First-principles data

r2SCAN+rVV10 predicts that hexagonal PtSe2 (P6_3/mmc, hexagonal) has a volume of 21 Å³/atom. In the lab, PtSe2 (P-3m1) shows a volume of 20.18 Å³/atom (diffraction).
TM gives tetragonal CoRuSc4 (I422, tetragonal) (under 4 GPa pressure) a volume of 18 Å³/atom.
r2SCAN+SOC gives trigonal GaIn6Sr2 (P-3m1, trigonal) a volume of 27 Å³/atom.
r²SCAN predicts that MgNi2 (Fd-3m) has a volume of 13 Å³/atom. Experimentally, MgNi2 (P63/mmc) has a volume of 13.29 Å³/atom (diffraction).
SevenNet-l3i5 (machine-learned potential) predicts that trigonal Ir3Ni2Pt (P3m1, trigonal) has a volume of 14 Å³/atom.
PBEsol gives tetragonal Ba5OSb2Se (P4/mmm, tetragonal) a volume of 36 Å³/atom.
PBEsol predicts that monoclinic ordered Hg0.5Zn0.5Se (Cm, monoclinic) has a volume of 26 Å³/atom.
HSE06+D3 gives C2H5F6N2Bi (P21/c) a volume of 12 Å³/atom.
CHGNet 0.3.0 (machine-learned potential) predicts that Heusler Co2FeGe (Fm-3m, cubic) (under biaxial strain of -1% in the (001) plane) has a volume of 12 Å³/atom.
TM predicts that rhombohedral AgPo2Y (R-3m, rhombohedral) has a volume of 30 Å³/atom.
PET-MAD-S 1.6 (machine-learned potential) predicts that epsilon1-Cu3Ge (Pmmn, orthorhombic) (+2% [100] uniaxial strain) has a volume of 12 Å³/atom.
SevenNet-0 (machine-learned potential) predicts that rhombohedral Rh6V7 (R-3m, rhombohedral) has a volume of 15 Å³/atom.